TlBO2 (P-6m2, no. 187) | r²SCAN | V/N 16 Å3/atom [measured: TlBO2 (P41): volume 15.91 Å³/atom (diffraction)]
tolovkite (IrSbS) (P213, no. 198) | PBE | V/N 19 Å3/atom [measured: IrSbS (Pca21): volume 18.23 Å³/atom (diffraction)]
antiperovskite Sr3BiN | r2SCAN+rVV10 | V/N 28 Å3/atom
chalcopyrite BeSiP2 | r2SCANh | V/N 17 Å3/atom
Li5AsS4Br2 (Amm2, no. 38) | HSE06 | V/N 20 Å3/atom
RbMn3CrO8 (P2/m, no. 10) | r2SCAN+rVV10 | V/N 15 Å3/atom
Ce2In4SnBi (I4/mmm, no. 139) | r²SCAN | V/N 27 Å3/atom
Ta2CBr2 (R-3m, no. 166) | r2SCAN+rVV10 | V/N 17 Å3/atom
Ta2H (P42, no. 77) | r²SCAN | V/N 13 Å3/atom
ThV2O6 (Cmmm, no. 65) | r2SCAN+U | V/N 12 Å3/atom
CuVS2 (P63mc, no. 186), non-spin-polarized | r²SCAN | V/N 15 Å3/atom
BiOF (Pbcm, no. 57) | r²SCAN | V/N 15 Å3/atom [measured: BiOF (P4/nmm): volume 14.66 Å³/atom (diffraction)]
Cs2NaCrF6 (R-3m, no. 166) | r2SCAN+U | V/N 17 Å3/atom [measured: volume 16.88 Å³/atom (diffraction)]
NaFePd2O6 (P21/m, no. 11) | r2SCAN+U | V/N 13 Å3/atom
EuAu2 (Imma) | r²SCAN | V/N 24 Å3/atom
CeCuSe2 (P21/c) | r²SCAN | V/N 23 Å3/atom [measured: volume 22.62 Å³/atom (diffraction)]
MgFeScS4 (Imma) | r²SCAN | V/N 20 Å3/atom
As2Te12Cl4 (C2, no. 5) | r2SCAN+D4 | V/N 35 Å3/atom
rock salt NdN | PBE | V/N 17 Å3/atom [measured: volume 16.87 Å³/atom (diffraction)]
Sb2O3 (Ama2) | PBE | V/N 22 Å3/atom [measured: Sb2O3 (Fd-3m): volume 17.10 Å³/atom (diffraction)]
KNaCu2Te2 (P-3m1) | r2SCAN+rVV10 | V/N 25 Å3/atom
Li3MoCl6 (R3m) | r2SCAN+D4 | V/N 20 Å3/atom
RbRuO4 (Pnma, no. 62) | r²SCAN | V/N 18 Å3/atom
As4Se2S3 (P21/m, no. 11) | r2SCAN+D4 | V/N 27 Å3/atom
ZnBe2O3 (Cmcm, no. 63) | r2SCANh | V/N 9 Å3/atom
GdPa4N5 (P4/nmm, no. 129) | r²SCAN | V/N 15 Å3/atom
BaBe2Si2 (I4/mmm) | PBE | V/N 18 Å3/atom
InSiTe3 (R-3, no. 148) | HSE06+D3 | V/N 29 Å3/atom
PrMo2Si2C (P4/mmm, no. 123) | r²SCAN | V/N 16 Å3/atom [measured: volume 16.01 Å³/atom (295 K, diffraction)]
CrAsO4 (P-421m, no. 113) | PBE+U | V/N 10 Å3/atom
Cs4CoO4 (I-42m, no. 121) | PBE | V/N 33 Å3/atom
LaInGa (P63/mmc, no. 194) | r²SCAN | V/N 27 Å3/atom